With r²SCAN, we obtain for In₃AlAs₄ in R-3m, #166 a lattice constant a of 3.948 Å and a lattice constant c of 38.73 Å.
Calculations on a neutral O vacancy (site 2 of 4) in BaCaSn2O6 in Pmn21 (40-atom cell) with HSE yield a largest shift of a host atom of 0.157 Å.
With HSE, we obtain for Ge₂N₂O in Cmc2₁, #36 a lattice constant a of 9.351 Å, a lattice constant b of 5.786 Å, a lattice constant c of 5.128 Å, a density of 4.532 g/cm³, a mean distance to the nearest neighbour of 1.778 Å and a mean distance from O to its 2 nearest neighbours of 1.751 Å. Measurements on it find a = 9.312, b = 5.755, c = 5.105 Å (time-of-flight neutron diffraction, on the paper's own axes).
Calculations on the (10-10) surface of Sc2C in P-3m1 (5.7 Å film) with MS-PBEl yield a work function of 2.63 eV.
With r²SCAN, we obtain for BaMnWO₆(11-20) in P312, #149 (10.2 Å thick film) a surface energy of 0.89 J/m2.
With r²SCAN, we obtain for AuIn in P6₃/mmc, #194 a density of states within about 0.2 eV of the Fermi level of 0.403 states/eV per atom and a mean Fermi velocity of 10.80 10⁵ m/s.
With MACE-MPA-0 (machine-learned potential), we obtain for the (100) surface of Na2PtSe2 in Cmc21 (3.7 Å film) a surface energy of 0.62 J/m2.
With mBEEF, we obtain for indium replacing hafnium (In_Hf) (site 2 of 2) in Ba₄Hf₃S₁₀ in I4/mmm, #139 (site fraction 1/6) (remark: doubtful: the moment doesn't fit the electron count, so bands are partly filled on this k-mesh) a net spin moment of the cell of 0.743 μB and a largest spin moment on one atom of 0.056 μB.